When HCl (cubic, Fm-3m) at ambient pressure is measured, the density is 1.469 g/cm³ (107 K). According to r2SCAN+D3(BJ), hydrogen chloride (HCl) [I4mm, #107] (external pressure of 1 GPa) has a cell length c of 5.030 Å, a ρ<sub>calc</sub> of 1.758 g/cm3, a mean distance to the closest neighbouring atom of 1.283 Å, a distance from chlorine to the closest atom in its first coordination shell of 1.283 Å and a longest center-to-vertex distance in the Cl coordination polyhedron of 1.283 Å.
At the PBE+D3(BJ) level, beryllium dichloride (BeCl<sub>2</sub>) [P-3m1, #164] (remark: doubtful) shows a cell length c of 5.754 Å.
Experiment gives unstrained Sr2MoO4 (K2MgF4 type, I4/mmm) a = 3.92, c = 12.84 Å. At the DFT (PBEsol) level, layered perovskite Sr2MoO4 [I4/mmm] (-1.2% uniaxial strain along [100]) shows a cell length c of 12.89 Å, a ρ<sub>calc</sub> of 5.799 g/cm3, a mean distance to the closest neighbouring atom of 2.116 Å, a distance from molybdenum to the closest atom in its first coordination shell of 1.916 Å, a longest center-to-vertex distance in the Mo coordination polyhedron of 2.105 Å and an average transverse strain of 0.261 %.
At the DFT (PBE) level, ordered Sc<sub>0.75</sub>Al<sub>0.25</sub>N [R-3m, #166] (-1% strain applied along the [11-20] axis) shows a cell length c of 30.54 Å, a ρ<sub>calc</sub> of 4.223 g/cm3, a mean distance to the closest neighbouring atom of 2.184 Å, a distance from aluminum to the closest atom in its first coordination shell of 2.114 Å, a longest center-to-vertex distance in the Al coordination polyhedron of 2.152 Å and an average transverse strain of 0.220 %.
At the DFT (PBEsol) level, In5GaBi6 [P-4m2] (+1.5% biaxial strain in the (100) plane) shows a cell length c of 14.68 Å, a ρ<sub>calc</sub> of 9.084 g/cm3, a mean distance to the closest neighbouring atom of 3.070 Å, a distance from gallium to the closest atom in its first coordination shell of 3.019 Å, a longest center-to-vertex distance in the Ga coordination polyhedron of 3.058 Å and a lattice strain perpendicular to the (100) planes of -1.499 %.
According to DFT (PBEsol), ordered Ba<sub>0.5</sub>Sr<sub>0.5</sub>TiO<sub>3</sub> [P4/mmm, #123] (-1.2% (100) biaxial strain) has a cell length c of 7.771 Å, a ρ<sub>calc</sub> of 5.774 g/cm3, a mean distance to the closest neighbouring atom of 2.105 Å, a distance from titanium to the closest atom in its first coordination shell of 1.911 Å, a longest center-to-vertex distance in the Ti coordination polyhedron of 1.984 Å and a lattice strain perpendicular to the (100) planes of 0.812 %.
Experiment gives unstrained SiH (P-3m1) a = 3.83, c = 5.4 Å (diffraction). According to r2SCAN+D3(BJ), SiH [P-3m1, #164] (-1% (0001) biaxial strain) (remark: doubtful) has a cell length c of 4.989 Å.
According to DFT (PBE), SrCaRu2O6 [I-42m] (+1.5% biaxial strain in the (100) plane) has a cell length c of 8.123 Å, a ρ<sub>calc</sub> of 5.767 g/cm3, a mean distance to the closest neighbouring atom of 2.108 Å, a distance from ruthenium to the closest atom in its first coordination shell of 1.999 Å, a longest center-to-vertex distance in the Ru coordination polyhedron of 2.031 Å and a lattice strain perpendicular to the (100) planes of -1.475 %.
At the DFT (PBE) level, Sr4SSe3 [R-3m] (-1% uniaxial strain along [11-20]) shows a cell length c of 43.40 Å, a ρ<sub>calc</sub> of 4.253 g/cm3, a mean distance to the closest neighbouring atom of 3.103 Å, a distance from strontium to the closest atom in its first coordination shell of 3.058 Å, a longest center-to-vertex distance in the Sr coordination polyhedron of 3.140 Å and an average transverse strain of 0.258 %.
At the DFT (PBE) level, ordered Mg<sub>0.5</sub>Cd<sub>0.5</sub>S<sub>0.5</sub>Se<sub>0.5</sub> [P3m1, #156] (-1.2% (10-10) biaxial strain) shows a cell length c of 6.785 Å, a ρ<sub>calc</sub> of 3.950 g/cm3, a mean distance to the closest neighbouring atom of 2.541 Å, a distance from cadmium to the closest atom in its first coordination shell of 2.558 Å, a longest center-to-vertex distance in the Cd coordination polyhedron of 2.633 Å and a lattice strain perpendicular to the (10-10) planes of 1.235 %.
According to DFT (PBE), VReIr<sub>6</sub> [P-6m2, #187] (-1.5% (10-10) biaxial strain) has a cell length c of 4.311 Å, a ρ<sub>calc</sub> of 20.59 g/cm3, a mean distance to the closest neighbouring atom of 2.667 Å, a distance from vanadium to the closest atom in its first coordination shell of 2.665 Å, a longest center-to-vertex distance in the V coordination polyhedron of 2.762 Å and a lattice strain perpendicular to the (10-10) planes of 1.030 %.
According to DFT (PBEsol), AgAu<sub>2</sub>N [P4/mmm, #123] (-0.5% (001) biaxial strain) has a cell length c of 4.345 Å, a ρ<sub>calc</sub> of 11.36 g/cm3, a mean distance to the closest neighbouring atom of 2.105 Å, a longest center-to-vertex distance in the N coordination polyhedron of 2.173 Å and a lattice strain perpendicular to the (001) planes of 0.321 %.
At the DFT (PBEsol) level, ordered Si<sub>0.5</sub>Sn<sub>0.5</sub>O<sub>2</sub> [P-4m2, #115] (remark: doubtful) shows a cell length c of 6.122 Å.
According to DFT (PBEsol), Mo<sub>6</sub>PtAl [P-4m2, #115] (-3% strain applied along the [100] axis) has a cell length c of 9.983 Å, a ρ<sub>calc</sub> of 11.14 g/cm3, a mean distance to the closest neighbouring atom of 2.500 Å, a distance from platinum to the closest atom in its first coordination shell of 2.710 Å, a longest center-to-vertex distance in the Pt coordination polyhedron of 2.797 Å and an average transverse strain of 0.748 %.
At the DFT (PBE) level, K<sub>5</sub>AuCO [R3m, #160] (remark: doubtful) shows a cell length c of 36.64 Å.
When unstrained NaCrSe2 (F5_1 type, R-3m) is measured, a = 3.71, c = 20.29 Å. At the DFT (PBEsol) level, NaCrSe<sub>2</sub> [R-3m, #166] (+0.75% strain applied along the [1-100] axis) shows a cell length c of 20.17 Å, a ρ<sub>calc</sub> of 4.781 g/cm3, a mean distance to the closest neighbouring atom of 2.637 Å, a distance from chromium to the closest atom in its first coordination shell of 2.530 Å, a longest center-to-vertex distance in the Cr coordination polyhedron of 2.537 Å and an average transverse strain of -0.204 %.
At the DFT (PBEsol) level, Cs<sub>6</sub>OBr<sub>4</sub> [R-3c, #167] (-0.75% (10-10) biaxial strain) shows a cell length c of 17.09 Å, a ρ<sub>calc</sub> of 4.150 g/cm3, a mean distance to the closest neighbouring atom of 3.118 Å, a distance from cesium to the closest atom in its first coordination shell of 2.842 Å, a longest center-to-vertex distance in the Cs coordination polyhedron of 2.853 Å and a lattice strain perpendicular to the (10-10) planes of 0.581 %.
Experiment gives unstrained MoN (hexagonal) a density of 9.18 g/cm³ (theoretical (full) density). At the DFT (PBEsol) level, NiAs-type molybdenum mononitride [P6<sub>3</sub>/mmc, #194] (+4.5% strain applied along the [11-20] axis) shows a cell length c of 5.587 Å, a ρ<sub>calc</sub> of 9.113 g/cm3, a mean distance to the closest neighbouring atom of 2.162 Å, a distance from nitrogen to the closest atom in its first coordination shell of 2.162 Å, a longest center-to-vertex distance in the N coordination polyhedron of 2.177 Å and an average transverse strain of -1.086 %.
At the DFT (PBEsol) level, ordered Ta<sub>0.5</sub>Nb<sub>0.5</sub>Ru<sub>3</sub> [P4/mmm, #123] (-0.75% (100) biaxial strain) shows a cell length c of 7.621 Å, a ρ<sub>calc</sub> of 12.87 g/cm3, a mean distance to the closest neighbouring atom of 2.701 Å, a distance from ruthenium to the closest atom in its first coordination shell of 2.701 Å, a longest center-to-vertex distance in the Ru coordination polyhedron of 2.730 Å and a lattice strain perpendicular to the (100) planes of 0.824 %.
At the PBE+D3(BJ) level, TaWS<sub>4</sub> [P-6m2, #187] (-0.8% strain applied along the [11-20] axis) shows a cell length c of 12.03 Å, a ρ<sub>calc</sub> of 7.584 g/cm3, a mean distance to the closest neighbouring atom of 2.433 Å, a distance from tungsten to the closest atom in its first coordination shell of 2.418 Å, a longest center-to-vertex distance in the W coordination polyhedron of 2.425 Å and an average transverse strain of 0.139 %.
As measured, unstrained SrRuO3 (orthorhombic, Pnma) has a density of 6.484 g/cm³. At the r2SCAN meta-GGA level, tetragonal perovskite monostrontium ruthenate [I4/mcm, #140] (-2.4% strain applied along the [100] axis) shows a cell length c of 8.039 Å, a ρ<sub>calc</sub> of 6.511 g/cm3, a mean distance to the closest neighbouring atom of 2.095 Å, a distance from ruthenium to the closest atom in its first coordination shell of 1.971 Å, a longest center-to-vertex distance in the Ru coordination polyhedron of 2.010 Å and an average transverse strain of 0.743 %.
At the r2SCAN meta-GGA level, ordered K<sub>0.5</sub>Li<sub>0.5</sub>NbO<sub>3</sub> [R3m, #160] (-1.6% (0001) biaxial strain) (remark: doubtful) shows a cell length c of 16.34 Å and a longest center-to-vertex distance in the O coordination polyhedron of 1.819 Å.
In the lab, TiAl (tetragonal P4/mmm) shows a = 2.826, c = 4.074 Å (phase in multiphase Dy-doped Ti-Al alloy, XRD Rietveld refinement). In the lab, unstrained TiAl (γ, L1_0, P4/mmm) shows a density of 3.837 g/cm³. At the DFT (PBEsol) level, gamma-titanium monoaluminide [P4/mmm, #123] (+2.4% (100) biaxial strain) shows a cell length c of 4.138 Å, a ρ<sub>calc</sub> of 3.820 g/cm3, a mean distance to the closest neighbouring atom of 2.749 Å, a distance from titanium to the closest atom in its first coordination shell of 2.749 Å, a longest center-to-vertex distance in the Ti coordination polyhedron of 2.866 Å and a lattice strain perpendicular to the (100) planes of -1.583 %.
At the DFT (PBEsol) level, lutetium orthotantalate (LuTaO<sub>4</sub>) [P-4m2, #115] (remark: doubtful) shows a cell length c of 5.293 Å.